First-principles data

r2SCAN gives trigonal Li₂VAs₂ (No. 164) a volume of 16.5 Å³ per atom.

r2SCAN gives tetragonal SrEuCu₄O₄ (No. 119) a volume of 14.4 Å³ per atom.

r2SCAN+rVV10 gives CuGa3As2Te2 (P-4m2) a volume of 24.6 Å³ per atom.

r2SCAN+rVV10 gives Li3AlGeO5 (Cm) a volume of 8.0 Å³ per atom.

r2SCAN gives rhombohedral Na₃(CO₃)F (No. 167) a volume of 11.2 Å³ per atom.

r2SCAN+U predicts that monoclinic CoFeF₆ (No. 14) has a volume of 12.7 Å³ per atom.

r2SCAN predicts that tetragonal LaRhC₂ (No. 76) has a volume of 15.2 Å³ per atom.

r2SCAN+rVV10 gives orthorhombic NiSi (No. 59) a volume of 11.2 Å³ per atom. As measured, NiSi (Pnma) has a volume of 12.15 Å³/atom (diffraction).

PBE predicts that hexagonal Sr₂La₃Sb₃ (No. 193) has a volume of 34.1 Å³ per atom.

PBEsol gives orthorhombic NbVCo₂Si₂ (No. 31) a volume of 12.4 Å³ per atom.

r2SCAN gives orthorhombic Gd₃GaC₃ (No. 51) a volume of 18.3 Å³ per atom.

r2SCAN predicts that FeNiSi2 (P21) has a volume of 10.8 Å³ per atom.

PBE predicts that Mg2Zr5O12 (P1) has a volume of 11.8 Å³ per atom.

r2SCANh predicts that cubic Sr₂ScNbO₆ (No. 225) has a volume of 13.2 Å³ per atom.

r2SCAN predicts that PdSeO4 (C2/c) has a volume of 15.4 Å³ per atom.

r2SCANh gives tetragonal AgReO₄ (No. 88) a volume of 13.9 Å³ per atom. Measurements on it find a volume of 14.18 Å³/atom (297 K, diffraction).

r2SCAN predicts that tetragonal Sr₂ZnN₂ (No. 139) has a volume of 19.0 Å³ per atom. In experiments on it, the volume is 19.24 Å³/atom (diffraction).

r2SCAN gives Li2Fe3Ni9SiP6 (P-6) a volume of 11.7 Å³ per atom.

r2SCAN+rVV10 predicts that Ca2Rh3As (R-3m) has a volume of 17.3 Å³ per atom.

r2SCANh gives tetragonal Zn₂GaPN₄ (No. 82) a volume of 10.5 Å³ per atom.

r2SCAN+rVV10 predicts that hexagonal CsCoBr₃ (No. 194) has a volume of 30.1 Å³ per atom.

PBE predicts that monoclinic RbSrPS₄ (No. 4) has a volume of 28.9 Å³ per atom.

r2SCAN+rVV10 predicts that orthorhombic PbSnBr₄ (No. 26) has a volume of 30.4 Å³ per atom.

r2SCAN+rVV10 predicts that hexagonal CsCd₂Zn₂Sb₃ (No. 194) has a volume of 30.6 Å³ per atom.